First-principles data

With PBE0, we obtain for CdMoO6Te (space group P-42_1m) a calculated band-gap energy of 5.07 eV. Experiment gives it a band gap of 3.59 eV (tetragonal).
Calculations on Sc5PdGa4 (space group P4/mmm) with HSE12+SOC yield a calculated band-gap energy of 0.00 eV.
Calculations on C18H22Al2O4Se2 (space group P-1) (P = 4 GPa) with r2SCAN+rVV10 yield a calculated band-gap energy of 3.60 eV.
With B1WC, we obtain for I4Na2Pb (space group P2/m) a calculated band-gap energy of 3.25 eV.
Calculations on ordered Pb2MgSe2.5Te0.5 (space group P-3m1) (constrained to the Pb4Cd2Se5Te lattice) with DFT-LDA yield a calculated band-gap energy of 0.22 eV.
Calculations on S2Sm (space group P4/nmm) with HSE06+D3(BJ) yield a calculated band-gap energy of 0.00 eV.
Calculations on Mo4TaW5 (space group P4/mmm) (ε_biax = +3% in the (001) plane) with HSE06 hybrid DFT yield a calculated band-gap energy of 0.00 eV.
Calculations on BaCu2GeS4 (space group I222) with HSE06 hybrid DFT yield a calculated band-gap energy of 1.87 eV. Measurements on BaCu2GeS4 (P3121) find a band gap of 2.47 eV (powder).
With DFT (PBEsol), we obtain for CaNi2Pd2Pb6 (space group Amm2) a calculated band-gap energy of 0.00 eV.
With CAM-B3LYP, we obtain for Br5Rb2STa (space group I4mm) (constrained to the Cs2TaSBr5 lattice) a calculated band-gap energy of 5.88 eV.
With PBEsol+D3(BJ), we obtain for ordered Ga0.2In0.8As0.4Sb0.6 (space group I-4m2) (uniaxial strain ε = +1% along [100]) a calculated band-gap energy of 0.00 eV.
Calculations on Hf2Se6Ti (space group R-3) (constrained to the Hf2ZrSe6 lattice) with GW (G0W0 from HSE06) yield a calculated band-gap energy of 1.34 eV.